Simulation summary

BaScCo2O5 (P4/nmm) / PBE+U / net spin moment: 0.11 μB/atom
ordered Ta1.5Nb0.5O5 (Amm2, #38), external pressure of 4.5 GPa / PBEsol / atomic volume: 16.3 Å³/atom
Cs2PbO3 (Cmc21), -1% uniaxial strain along [001] / PBE / atomic volume: 23.5 Å³/atom
ZrO2 (Pbcn) / SevenNet-l3i5 (machine-learned potential) / atomic volume: 12.9 Å³/atom; vs experimental value: ZrO2 (P21/c): volume = 11.72 Å³/atom (diffraction)
La1 Ni2 Si3 (P6/mmm, #191), biaxially strained by +2.4% in the (0001) plane, cell otherwise fixed / PET-OMAD-S (machine-learned potential) / energy difference ΔE with respect to the unstrained lattice: 14.27 meV per atom / avg. in-plane stress (+ = tension): 6.094 GPa
ScVC2 (R-3m) / PBEsol / electronic DOS in a window of about ±0.2 eV centered on the Fermi energy: 0.225 states/eV per atom / average Fermi velocity: 3.968 10⁵ m/s
Ge4 Ni1 Pd2 Pt1 (Pm, #6), biaxially strained by -2.25% in the (001) plane, cell otherwise fixed / PBE / electronic DOS in a window of about ±0.2 eV centered on the Fermi energy: 0.331 states/eV per atom / energy difference ΔE with respect to the unstrained lattice: 16.08 meV per atom / avg. in-plane stress (+ = tension): -7.411 GPa
La1 O3 Sc1 (P-3m1, #164) / PBEsol / conduction-band effective mass: 1.66 mₑ
Al3 As1 P1 Sb1 (P3m1, #156) / MACE-MPA-0 (machine-learned potential) / atomic volume: 24.2 Å³/atom
Ga1 N4 Sc1 Y2 (P2/m, #10), cell parameters taken from Y2ScInN4 / PBEsol / calculated energy band gap: 0.50 eV
B32 LiGa / LDA / atomic volume: 14.0 Å³/atom; vs experimental value: volume = 14.54 Å³/atom (diffraction)
C4 Nb2 Ta1 W1 (Pmm2, #25) / PBEsol / maximum first-shell bond length around carbon: 2.267 Å